We ran DFT-PBE on WFe2Al (Fm-3m) (remark: not the ground state) and found that its lattice constant a is 5.853 Å, its density is 10.69 g/cm³, its mean distance to the nearest neighbour is 2.534 Å and its shortest distance between two atoms is 2.534 Å. When the (11-20) Ga3AlN4 surface (P3m1) (film 4.7 angstroms in thickness) is calculated with DFT-PBEsol, the ionization energy is 5.58 eV. When MgCu2-type ScAl2 is calculated with r2SCAN+D3(BJ), the density of states within about 0.4 eV of the Fermi level is 0.502 states/eV per atom. When ilmenite-type LiNbO3 (R-3) is calculated with DFT-PBEsol, the lattice constant a is 5.195 Å and the lattice constant c is 14.18 Å. When it is measured, a = 5.212, c = 14.356 Å (powder, Powder X-ray Rietveld refinement). We ran DFT-r2SCAN on a neutral vacant N site (site 3 of 3) in AlSc4N5 (R-3m) (40-atom supercell) and found that its mean outward shift of the defect site's first shell of neighbours is 0.060 Å and its largest shift of a host atom is 0.062 Å. When a Ti-for-Sn substitution (next to 4 S and 2 Te) in Sn2S3Te (Ima2) (1 in every 8 substituted) is calculated with PET-OMat-S (machine-learned potential), the substitution energy is -2.22 eV. When a neutral Ga antisite on the Hf site (13-fold site) in Hf6FeGa2 (P-62m) (pure-element reservoirs, 27-atom supercell) is calculated with DFT (LDA) (remark: doubtful: it includes the strain energy of another functional's geometry), the formation energy is 0.59 eV. When the (001) surface of α-cristobalite SiO2 (P41212) (7.0 Å film) is calculated with r2SCAN+D3(BJ), the electron affinity is 4.34 eV. When SiO2 (phase not stated) is measured, the electron affinity is 0.9 eV.